First-principles data

Q: What does r²SCAN give for MgRh2Ir2Be2 (I4/mmm)?
A: The ΔEf is -0.4 eV per atom.

Task: estimate the r²SCAN result for AcPd2P2 (I4/mmm).
Answer: magnetization M 0.0 μ_B/atom

Task: estimate the r²SCAN result for kieserite-type MgSeO4·H2O.
Answer: ε∞ (r2SCAN) 2.59

Q: What does HSE give for PaON (P4/nmm)?
A: The calculated min. direct gap is 3.09 eV.

Task: estimate the GGA-PBEsol result for BaHfN2 (P4/nmm).
Answer: ΔEf -1.4 eV per atom

Task: estimate the r²SCAN result for Zn3(BO3)2 (Pnnm).
Answer: average volume per atom 9 Å3/atom
As measured, Zn3(BO3)2 (Cc) has a volume of 11.16 Å³/atom (diffraction).

Q: What does r2SCAN+rVV10 give for CdI2 (P21/c)?
A: The average volume per atom is 41 Å3/atom.
Experimentally, CdI2 (P3m1) has a volume of 35.47 Å³/atom (diffraction).

Task: estimate the PBEsol result for HfO2: polar orthorhombic HfO2 with 1 C, 1 Ti and 1 H added, and 1 Hf removed, in charge state +1, structure 85abba.
Answer: energy referenced to the starting point -0.07 eV

Q: What does DD-RSH-CAM with spin-orbit coupling give for LiPbCl3 (R3c)?
A: The calculated bandgap difference (lowest direct − fundamental, DD-RSH-CAM) is 0.15 eV.

Task: estimate the r²SCAN result for the (110) surface of HfSb2 (Pnnm).
Answer: E_surf 0.9 J/m²

Task: estimate the HSE result for ordered BeTe0.75Se0.25 (Pmn21).
Answer: average volume per atom 21 Å3/atom

Q: What does DD-r2SCANH with spin-orbit coupling give for NaSbF4 (P21/c)?
A: The excess of the smallest direct bandgap over the fundamental bandgap at the DD-r2SCANH level is 0.17 eV.

Q: What does r2SCAN+rVV10 give for the (001) surface of Ra3BiBO3 (Pmn21)?
A: The E_surf is 0.5 J/m².

Q: What does r2SCAN+rVV10 give for the (100) perovskite-type ScRh3B surface?
A: The E_surf is 2.5 J/m².

Task: estimate the r2SCAN+D4 result for NbO2Cl (P21/m).
Answer: volumetric mass density 3.60 g cm⁻³ and formation energy with respect to competing phases 16 meV/atom

Task: estimate the HSE result for CuGaSiSe4 (I-4).
Answer: calculated band gap 2.7 eV

Q: What does HSE give for Y2O2Te (I4/mmm)?
A: The magnetization M is 0.0 μ_B/atom.

Q: What does r²SCAN give for In2Hf4N3 (R3m)?
A: The volumetric mass density is 11.84 g cm⁻³, the atomisation energy per atom is 6.21 eV per atom and the DOS(EF) is 0.306 per eV per atom.

Q: What does r²SCAN give for MgZnO2 (Pmmn)?
A: The average volume per atom is 10 Å3/atom.

Task: estimate the GGA-PBEsol result for anion-initiated AlGaP2 on silicon strained by +1%.
Answer: absolute strain in the barrier layer 0.630 %

Task: estimate the r2SCAN+rVV10 result for Yb2Th3 (P-3m1).
Answer: magnetization M 0.0 μ_B/atom

Q: What does r2SCAN+rVV10 give for BaPb3 (Pm-3m)?
A: The average volume per atom is 32 Å3/atom.

Task: estimate the r²SCAN result for the (110) SrNiSi3 surface (I4mm) (without spin polarization).
Answer: work function 3.7 eV

Task: estimate the r²SCAN result for HfTiN2 (Pmmn).
Answer: volumetric mass density 9.92 g cm⁻³, formation energy with respect to competing phases 35 meV/atom, atomisation energy per atom 7.05 eV per atom and DOS(EF) 0.35 per eV per atom

Task: estimate the LDA (charged gate) result for F/Si4/CH3 under 1.5% tensile strain with a hole density of 1.7×10¹³ cm⁻².
Answer: energy-gap Stark shift 15 meV, applied gate voltage -3.55 V and capacitance equivalent thickness 1.78 nm

Task: estimate the r2SCAN+rVV10 result for CsV3SnSb4 (P6/mmm).
Answer: average volume per atom 27 Å3/atom

Q: What does r²SCAN give for Pt2PbSn (P-6m2)?
A: The ΔEf is -0.4 eV per atom.

Task: estimate the r2SCAN+rVV10 result for Y2O2BrCl (P4mm).
Answer: ΔEf -3.4 eV per atom

Task: estimate the r²SCAN result for the (01-12) surface of Al3IrO6 (R3).
Answer: E_surf 1.9 J/m²

Task: estimate the r²SCAN result for Zr3Nb2Ge3 (P63/mcm).
Answer: calculated band gap 0.0 eV

Task: estimate the r²SCAN result for CsLiY2O4 (R3m).
Answer: average volume per atom 16 Å3/atom

Task: estimate the r²SCAN result for CsLaTiO4 (Pnma).
Answer: volumetric mass density 5.42 g cm⁻³, formation energy with respect to competing phases 81 meV/atom and atomisation energy per atom 6.09 eV per atom